First-principles data

Ir$_2$HfY in Immm, no. 71 | HSE06 hybrid DFT | mean atomic volume: 18 Å³ per atom
Ce2Ni2Sn in Immm | PET-OMat-S (machine-learned potential) | mean atomic volume: 21 Å³ per atom
La$_6$PS$_5$ in C2/m, no. 12 | DFT (PBEsol) | mean atomic volume: 25 Å³ per atom
KO3Br in R3m | DFT (PBEsol) | mean atomic volume: 17 Å³ per atom [measured: volume = 16.95 Å³/atom (diffraction)]
Sn$_2$NiAuPd in P3m1, no. 156 | DFT (PBEsol) | mean atomic volume: 18 Å³ per atom
Ru$_2$CaCP in Cmcm, no. 63 | r2SCAN meta-GGA | mean atomic volume: 15 Å³ per atom
Sn$_2$IrMn$_2$Sc$_3$Ge in Pm, no. 6 | r2SCAN meta-GGA | mean atomic volume: 19 Å³ per atom
CrAgCuCs$_2$Te$_4$ in Cm, no. 8 | HSE06 hybrid DFT | mean atomic volume: 32 Å³ per atom
W2PtPd3 in Pmm2 | PET-MAD-S 1.6 (machine-learned potential) | mean atomic volume: 15 Å³ per atom
Al$_2$B$_4$N$_5$P in R3, no. 146 | r²SCAN+D3(BJ) | mean atomic volume: 11 Å³ per atom
HgAgSI in Pmma, no. 51 | HSE06 hybrid DFT | mean atomic volume: 30 Å³ per atom [measured: volume = 29.06 Å³/atom (diffraction)]
NiPtW in I4mm, no. 107 | DFT (PBEsol) | mean atomic volume: 14 Å³ per atom
Zn$_4$Rh$_5$Si in P4/mmm, no. 123 | DFT (PBEsol) | mean atomic volume: 13 Å³ per atom
AuPdV$_2$Ti$_4$ in Pm, no. 6 | DFT (PBEsol) | mean atomic volume: 15 Å³ per atom
Hg$_4$BeTe$_5$ in Cm, no. 8 | PET-MAD-S 1.6 (machine-learned potential) | mean atomic volume: 33 Å³ per atom
AuBaSbSe$_3$ in P2$_1$/m, no. 11 | r2SCAN meta-GGA | mean atomic volume: 28 Å³ per atom
WPtCu in P4/nmm | PET-OMat-S (machine-learned potential) | mean atomic volume: 14 Å³ per atom
GaCrV$_6$ in Pm$\bar{3}$, no. 200 | r2SCAN meta-GGA | mean atomic volume: 13 Å³ per atom
RhIr$_2$ in I4/mmm, no. 139 | DFT-LDA | mean atomic volume: 14 Å³ per atom
Sn$_2$BO$_3$Br in P321, no. 150 | r2SCAN meta-GGA | mean atomic volume: 20 Å³ per atom
Al$_4$Pt$_3$Pd$_3$Ca$_2$ in Cmmm, no. 65 | r2SCAN meta-GGA | mean atomic volume: 18 Å³ per atom
InScYN$_3$ in P4/nmm, no. 129 | PET-OMAD-S+D3(BJ) (machine-learned potential) | mean atomic volume: 12 Å³ per atom
CdI2-type TiTe$_2$ | rev-vdW-DF2 | mean atomic volume: 26 Å³ per atom [measured: volume = 26.76 Å³/atom (diffraction)]
NpS in Fm$\bar{3}$m, no. 225 | LDA+U | mean atomic volume: 21 Å³ per atom
Ag4MnCoAl2S8 in C2, monoclinic | r2SCAN meta-GGA | mean atomic volume: 21 Å³ per atom
Pt$_9$Pd$_3$La$_2$Sb$_2$ in I4/mmm, no. 139 | PET-MAD-S 1.6 (machine-learned potential) | mean atomic volume: 18 Å³ per atom
Mn2As in F-43m | SevenNet-l3i5 (machine-learned potential) | mean atomic volume: 14 Å³ per atom [measured: Mn2As (P4/nmm): volume = 14.86 Å³/atom (diffraction)]
KHBr2 in I4/mcm | HSE06 hybrid DFT | mean atomic volume: 29 Å³ per atom
Ag$_2$Cu$_2$LaSi$_2$ in P2/m, no. 10 | PET-OMAD-S (machine-learned potential) | mean atomic volume: 17 Å³ per atom
Ni$_4$Ti in I4/m, no. 87 | MEAM (force field) | mean atomic volume: 12 Å³ per atom
SnSiTe$_3$ in C2/m, no. 12 | DFT (PBEsol) | mean atomic volume: 33 Å³ per atom
Ti3Zn2O in P4132 | r2SCAN meta-GGA | mean atomic volume: 13 Å³ per atom